Compound	Symmetry	Functional	Result	measured
orthorhombic GaAsH₂Cl₂	Pmmn, No. 59	HSE06 hybrid DFT	theoretical minimum direct band gap 3.74 eV	-
RbBiTi2O6	Amm2	HSE06 hybrid DFT	theoretical minimum direct band gap 4.45 eV	-
triclinic LiYMo₂O₈ (lithium yttrium molybdate)	P-1, No. 2	HSE06 hybrid DFT	theoretical minimum direct band gap 4.74 eV	-
rhombohedral Na₃IrF₆	R-3, No. 148	HSE06 hybrid DFT	theoretical minimum direct band gap 4.80 eV	-
Hg3BeF4	I-4	HSE06 hybrid DFT	theoretical minimum direct band gap 3.18 eV	-
monoclinic PtRhSe₂I₂	P2/m, No. 10	HSE06 hybrid DFT	theoretical minimum direct band gap 0.94 eV	-
tetragonal ScAl(PO₄)₂	I-4m2, No. 119	HSE06 hybrid DFT	theoretical minimum direct band gap 6.95 eV	-
YCuS2	P3m1	HSE06 hybrid DFT	theoretical minimum direct band gap 3.04 eV	-
orthorhombic LaSeBr	Pnma, No. 62	HSE06 hybrid DFT	theoretical minimum direct band gap 3.21 eV	-
monoclinic RuAsTe	P2₁/c, No. 14	HSE06 hybrid DFT	theoretical minimum direct band gap 1.85 eV	-
3R-silver ferrite	-	HSE06 hybrid DFT	theoretical minimum direct band gap 2.42 eV	optical gap = 1.82 eV (3-layer polytype, powder, diffuse reflectance)
Li2AgBiSe3	P-1	HSE06 hybrid DFT	theoretical minimum direct band gap 2.14 eV	-
orthorhombic Ba₂YVO₆	Amm2, No. 38	r2SCAN meta-GGA	theoretical minimum direct band gap 2.71 eV	-
monoclinic IrBiAs	P2₁/c, No. 14	HSE06 hybrid DFT	theoretical minimum direct band gap 0.60 eV	-
6R-lead iodide	-	HSE06 hybrid DFT	theoretical minimum direct band gap 2.91 eV	PbI2 (hexagonal, P-3m1): band gap = 2.3 eV (300 K, direct)
ZnSnPo2	P3m1	r2SCAN+rVV10	theoretical minimum direct band gap 0.35 eV	-
tetragonal AgCdPS₄	I-4, No. 82	HSE06 hybrid DFT	theoretical minimum direct band gap 3.64 eV	-
monoclinic Rb₄Zr₃Se₁₄	C2/c, No. 15	HSE06 hybrid DFT	theoretical minimum direct band gap 2.25 eV	-
monoclinic CuNi₄O₅	C2/m, No. 12	r2SCAN meta-GGA	theoretical minimum direct band gap 0.40 eV	-
cubic NaSbTe₂	Fd-3m, No. 227	HSE06 hybrid DFT	theoretical minimum direct band gap 1.53 eV	NaSbTe2 (alloy, Fm-3m): band gap = 0.47 eV
monoclinic K₂(ClF₄)(HF₂)	P2₁/c, No. 14	HSE06 hybrid DFT	theoretical minimum direct band gap 5.94 eV; crystallographic density Dx 2.27 g cm⁻³; decomposition energy ΔEd (compound minus competing phases) 5 meV per atom	-
tetragonal CuAlTe₂ (copper aluminum ditelluride)	I-42d, No. 122	HSE06 hybrid DFT	theoretical minimum direct band gap 2.20 eV; theoretical SOC-corrected band gap 1.99 eV	band gap = 2.06 eV (chalcopyrite, 300 K)
hexagonal CsAlSi	P6₃/mmc, No. 194	HSE06 hybrid DFT	theoretical minimum direct band gap 0.57 eV	-
tetragonal Ba₃H₂TeI₂	I4mm, No. 107	HSE06 hybrid DFT	theoretical minimum direct band gap 2.44 eV	-
monoclinic ordered BiI₀.₅Cl₀.₅	C2/m, No. 12	HSE06 hybrid DFT	theoretical minimum direct band gap 1.30 eV	-
CsZnScS3	Cmcm	HSE06 hybrid DFT	theoretical minimum direct band gap 3.24 eV	-
tetragonal BaS₃ (barium trisulfide)	P-42₁m, No. 113	HSE06 hybrid DFT	theoretical minimum direct band gap 2.47 eV	BaS3 (P-421m): optical gap = 2.6 eV (give or take 0.1, at room temperature, from a Tauc plot of transmittance, on a polycrystalline film)
monoclinic HgTaF₆	C2/m, No. 12	HSE06 hybrid DFT	theoretical minimum direct band gap 5.03 eV; theoretical SOC-corrected band gap 4.99 eV; crystallographic density Dx 4.78 g cm⁻³; decomposition energy ΔEd (compound minus competing phases) -16 meV per atom	-
monoclinic Cs₂LiLaI₆	P2₁/c, No. 14	r2SCAN+rVV10	theoretical minimum direct band gap 3.60 eV	-
orthorhombic Li₄(BH₄)Cl₃	Cmc2₁, No. 36	HSE06 hybrid DFT	theoretical minimum direct band gap 7.68 eV	-
monoclinic HgF₂·2H₂O	C2/m, No. 12	HSE06 hybrid DFT	theoretical minimum direct band gap 4.44 eV	-
(AsBr3)(BrCl)3	R3	HSE06 hybrid DFT	theoretical minimum direct band gap 3.49 eV	-